Computed values

| crystal | space group | system | experiment | functional | remark | result |
|---|---|---|---|---|---|---|
| stishovite (silicon dioxide) | - | (001) surface plane, 4.0 Å thick | bulk SiO2 (P42/mnm): optical gap 8.75 eV (single crystal, 290 K, optical absorption threshold) | r²SCAN | - | theoretical direct gap Eg,dir 3.050 eV |
| Co₃Cu₃Al₂ | R3̄m | - | - | PBEsol | - | volume per atom 11.4 Å³ per atom |
| MgHgZnS₃ | P3m1 | (112̄0) surface plane, 7.9 Å thick | - | HSE06@PBE | - | theoretical direct gap Eg,dir 2.861 eV |
| beta-titanium(III) chloride | P6₃/mcm | neutral vacant Ti site (Va_Ti), periodic cell with 24 atoms | - | PBEsol | - | net μ_spin per cell 0.000 μB; maximum local spin moment 0.000 μB |
| Mg₂Ni₃Ga | R3̄m | neutral Ga antisite on the Ni site (Ga_Ni), 24-atom supercell, elemental reference states | - | vdW-DF-cx | doubtful: it includes the strain energy of another functional's geometry | E_form 0.04 eV |
| ordered Sc₀.₅Al₀.₅N | P4/mmm | (110) surface plane, 10.7 Å thick | - | LDA | doubtful: it includes the strain energy of another functional's geometry | E_surf 1.31 J/m^2 |
| HfRu | - | (110) slab, about 9 Å thick, with zirconium in place of the outermost hafnium | - | PBE | - | mean nearest-neighbour distance 2.745 Å; vertical height h between the lowest and highest atoms 6.967 Å; substituent–host NN distance in the slab 2.813 Å |
| ordered Sn₀.₅Ge₀.₅Se₀.₅Te₀.₅ | Pm | two-dimensional crystal, layer count 1 | - | rev-vdW-DF2 | doubtful | electron affinity 3.55 eV |
| Sn₃ZnO₄ | Pmm2 | two-dimensional crystal, 2-layer | - | PBE+D3(BJ) | - | theoretical bandgap 1.24 eV |
| ZrSeTe | P-6m2 | Sb substituting for Se, 1 in 8 | - | LDA | - | electronic density of states near the Fermi level (within about 0.4 eV) 0.515 states/eV per atom |
| ordered Na₃OBr₀.₅Cl₀.₅ | Fm3̄m | substitutional S impurity at the Cl site (S_Cl), 1 of 4 replaced | - | PBEsol | - | net μ_spin per cell 0.997 μB; maximum local spin moment 0.130 μB |
| Al₅GaAs₆ | P31m | (101̄0) surface plane, 12.1 Å thick | - | PBEsol | doubtful: it includes the strain energy of another functional's geometry | E_surf 0.74 J/m^2 |